trigonal stannic oxide (P3̄m1) | r²SCAN | calculated minimum vertical band gap: 2.555 eV [experiment: SnO2 (P42/mnm): band gap = 3.6 eV (300 K, optical)]
Y2Ge3N4O3, (100) film, about 8 Å thick (on the ordered crystal's own axes), with Sb for the outermost N | HSE06 | calculated minimum vertical band gap: 0.813 eV
rhombohedral Zn₅S₂SeTe₂ (112̄0) surface (R3m), t_film = 8.1 Å | HSE06 | calculated minimum vertical band gap: 2.822 eV
monoclinic BeHg₅Te₆ (0 1 0) surface (Cm), t_film = 6.7 Å | HSE06 | calculated minimum vertical band gap: 1.715 eV
rhombohedral YLuO₃ (112̄0) surface (R3c), t_film = 5.7 Å | HSEsol | calculated minimum vertical band gap: 4.896 eV
Rb4OBr2 (I4/mmm), (100) surface, 13.5 Å film | HSE03 | calculated minimum vertical band gap: 1.363 eV
tetragonal LiTlSe₂ (1 1 0) surface (I4̄2d), t_film = 4.2 Å | WC | calculated minimum vertical band gap: 1.645 eV
Y2OBr2 (C2/m), sheet, 1 layer | HSE06+D3(BJ) | calculated minimum vertical band gap: 0.601 eV
tetragonal Al₂PSb (1 1 0) surface (I4̄2d), t_film = 6.2 Å | BEEF-vdW | calculated minimum vertical band gap: 0.230 eV
tetragonal Cu₂AlBSe₄ (1 0 0) surface (I4̄), t_film = 13.4 Å | HSE06 | calculated minimum vertical band gap: 1.609 eV
KAuS3 (C2/c), (001) surface, 13.8 Å film | HISS | calculated minimum vertical band gap: 3.589 eV
monoclinic Sb₂OSSe (C2/m) | GW (G₀W₀@r2SCAN) | calculated minimum vertical band gap: 1.660 eV
germanium(IV) nitride, (0001) film, roughly 8 angstroms thick | LDA | calculated minimum vertical band gap: 0.734 eV
hexagonal aluminium oxide (101̄0) surface (P6₃/mmc), t_film = 7.8 Å | sX-LDA | calculated minimum vertical band gap: 4.205 eV [experiment: bulk Al2O3 (α (sapphire), R-3c): band gap = 8.8 eV]
In2S3 (Pbam), sheet, 1 layer | HISS | calculated minimum vertical band gap: 3.353 eV | direction-averaged hole mass mh (harmonic mean): 0.615 m0 [experiment: bulk In2S3 (β, I41/amd): smallest direct gap = 2.03 eV (300 K, optical)]
triclinic TlAsS₂ (P1̄), sheet, 1 monolayer | LDA | calculated minimum vertical band gap: 1.475 eV [experiment: bulk TlAsS2 (lorandite, P21/c): band gap = 2.25 eV (single crystal, polarized optical spectroscopy)]
La5PSb4 (I4/mmm), (100) surface, 9.0 Å film | HSE06 | calculated minimum vertical band gap: 0.668 eV
orthorhombic BeZnSe₂ (Pmn2₁) | HSEsol | calculated minimum vertical band gap: 3.249 eV
Sc2S2Se (Immm), (100) surface, 3.7 Å film | HSE06 | calculated minimum vertical band gap: 2.699 eV